First-principles data

compound  symmetry  case  method  remark  result  expt.
(100) zirconium titanate surface  Pmn2₁, no. 31  7.8 Å film  r²SCAN  -  electron affinity χ 3.33 eV  -
ZrSnS2Se2  P3m1  -  PBE+D3(BJ)  -  calculated maximum bandgap in the neighbourhood of the Fermi energy 0.565 eV; calculated occupied-unoccupied gap 0.565 eV  -
spinel nickel germanate  -  neutral vacant O site, 28-atom cell, from the pure elements  WC  doubtful: it includes the strain energy of another functional's geometry  defect formation energy 3.12 eV  -
hafnia  -  film, in (001) orientation,, about 8 Å thick  GGA-PBEsol  -  IP 5.25 eV  -
TiWAl6  P4/mmm  Hf substituting for Ti, 1 in 4  r²SCAN  doubtful: it includes the strain energy of another functional's geometry  ΔE_sub 0.25 eV  -
(100) MoTi₃Si₂C₆ surface  C2, no. 5  9.7 Å film  PET-MAD-S 1.6 (machine-learned potential)  -  surface energy 1.79 J/m^2  -
zinc-blende cadmium selenide  -  -  PBE0  -  calculated bandgap energy 2.14 eV  band gap 1.67 eV (zincblende)
SrIrP  P213  neutral P vacancy, 24-atom cell, from the pure elements  PET-MAD-S 1.6 (machine-learned potential)  -  defect formation energy 4.53 eV  -
ZnHg₂STe₂  Imm2, no. 44  neutral vacant Zn site, 30-atom cell, from the pure elements  LDA  doubtful  defect formation energy 1.96 eV  -
(110) aluminum antimonide surface  -  19.5 Å film  r²SCAN  doubtful: it includes the strain energy of another functional's geometry  surface energy 0.66 J/m^2  -
(110) β1-ZnNi surface  P4/mmm, no. 123  9.4 Å film  WC  -  average DOS within approximately ±0.2 eV of the Fermi level 0.492 states/eV per atom  -
CeZr₃O₈ (cerium zirconium oxide)  Pm3̄m, no. 221  -  MACE-MPA-0 (machine-learned potential)  -  Voigt–Reuss–Hill shear modulus 83.84 GPa; Hill-averaged Young's modulus 223.5 GPa; largest normal-mode wavenumber at the simulation cell's Brillouin-zone center 638.4 1/cm; polycrystalline Poisson's ratio ν (Hill average) 0.333; longitudinal sound speed in the polycrystalline material 7.307 km/s; vt (polycrystal) 3.657 km/s  -
Mg3ZnO4  -  (100) film, about 8 Å thick, with Sn for the outermost Mg  GGA-PBE  -  IP 4.24 eV  -
(112̄0) TaLi₂SbO₆ surface  R3̄, no. 148  10.4 Å film  GGA-PBE  -  IP 7.10 eV  -
In₃GaTe₄ (indium gallium telluride)  Pm, no. 6  freestanding sheet, 3 layers  PET-MAD-S 1.6+D3(BJ) (machine-learned potential)  -  cleavage energy Ecl 0.29 J/m^2  -
WMoSe₄ (tungsten molybdenum selenide)  Pmma, no. 51  freestanding sheet, 1 layer  PBE+D3(BJ)  -  cleavage energy Ecl 0.57 J/m^2  -
Ni  Fm-3m  In substituting for Ni, 12.5% In  LDA  -  average DOS within approximately ±0.4 eV of the Fermi level 1.296 states/eV per atom; degree of spin polarisation around EF -38.19 %; maximum local spin moment 0.444 μ_B  -
MoGeSi  I4mm, no. 107  -  LDA  -  average DOS within approximately ±0.4 eV of the Fermi level 0.200 states/eV per atom  -
SnGeSi4O12  C2  -  SevenNet-l3i5 (machine-learned potential)  -  Voigt–Reuss–Hill shear modulus 28.40 GPa; Hill-averaged Young's modulus 66.32 GPa; largest normal-mode wavenumber at the simulation cell's Brillouin-zone center 1081 1/cm; energy of mixing ΔE_mix (reference states: GeSi₂O₆ and SnSi₂O₆, both in space group C2) 4.404 meV/atom; polycrystalline Poisson's ratio ν (Hill average) 0.168; longitudinal sound speed in the polycrystalline material 4.697 km/s  -
(110) aluminum surface  -  8.5 Å film  vdW-DF-cx  -  surface energy 1.33 J/m^2  Al (Fm-3m): mean surface energy 0.98 J/m² (crystal-vapor)
platinum(IV) sulfide  P3̄m1, no. 164  freestanding sheet, 2 layers  rev-vdW-DF2  -  CBM effective mass 0.36 m₀  -
(001) rock-salt indium(III) nitride surface  -  16.3 Å film  WC  doubtful: it includes the strain energy of another functional's geometry  surface energy 0.90 J/m^2  -
D022 Pd₃Ta  -  -  GGA-PBE  -  formation energy -0.48 eV per atom  formation enthalpy -144.4 kJ/mol (direct synthesis calorimetry at 1473 K)
InGaSe2  -  sheet  GGA-PBE  -  calculated bandgap energy 1.45 eV  -